Task: estimate the r2SCAN result for rhombohedral HfScC2 (R-3m, no. 166).
Answer: cell volume per atom 12.6 A^3/atom

Q: What does r2SCAN give for trigonal Au3RbSe2 (P-3m1, no. 164)?
A: The cell volume per atom is 29.7 A^3/atom.
When it is measured, the volume is 28.17 Å³/atom (diffraction).

Q: What does r²SCAN+rVV10 give for K3BAs2 (R-3c)?
A: The cell volume per atom is 32.3 A^3/atom.

Task: estimate the optB86b-vdW result for PbSiP (P-3m1).
Answer: cell volume per atom 23.9 A^3/atom

Q: What does PBEsol give for tetragonal OsLaH8 (I-4m2, no. 119)?
A: The cell volume per atom is 7.4 A^3/atom.

Q: What does r2SCAN give for triclinic Cd2B5O9At·H2O (P1, no. 1)?
A: The cell volume per atom is 11.0 A^3/atom.

Task: estimate the r²SCAN+rVV10 result for rhombohedral Cd6Ra2As5 (R-3m, no. 166).
Answer: cell volume per atom 27.5 A^3/atom

Q: What does r²SCAN+rVV10 give for trigonal RhLiCs2Br6 (P-3m1, no. 164)?
A: The cell volume per atom is 30.2 A^3/atom.

Task: estimate the r2SCAN result for cubic SnNiCe (F-43m, no. 216).
Answer: cell volume per atom 22.3 A^3/atom
Experimentally, SnNiCe (Pnma) has a volume of 21.77 Å³/atom (diffraction).

Task: estimate the r2SCAN result for alpha-NaFeO2-type HfSrN2 (R-3m, no. 166).
Answer: cell volume per atom 14.3 A^3/atom

Q: What does r²SCAN+rVV10 give for As4O4Cl4 (I-4)?
A: The cell volume per atom is 23.9 A^3/atom.

Task: estimate the r2SCAN result for tetragonal MoTi2B2 (P4/mbm, no. 127).
Answer: cell volume per atom 11.4 A^3/atom

Q: What does r2SCAN give for tetragonal CdBrF (P4/nmm, no. 129)?
A: The cell volume per atom is 19.8 A^3/atom.

Q: What does r²SCAN+rVV10 give for rock salt BaS (Fm-3m, no. 225)?
A: The cell volume per atom is 32.6 A^3/atom.
Experimentally, BaS (Fm-3m) has a volume of 32.58 Å³/atom (diffraction).

Task: estimate the r²SCAN+rVV10 result for monoclinic Ta2PdS6 (C2/m, no. 12).
Answer: cell volume per atom 20.2 A^3/atom
Experiment gives it a volume of 19.25 Å³/atom (diffraction).

Q: What does rev-vdW-DF2 give for monoclinic Se (C2/m, no. 12)?
A: The cell volume per atom is 24.0 A^3/atom.
In experiments on Se (P21/c), the volume is 29.25 Å³/atom (150 K, diffraction).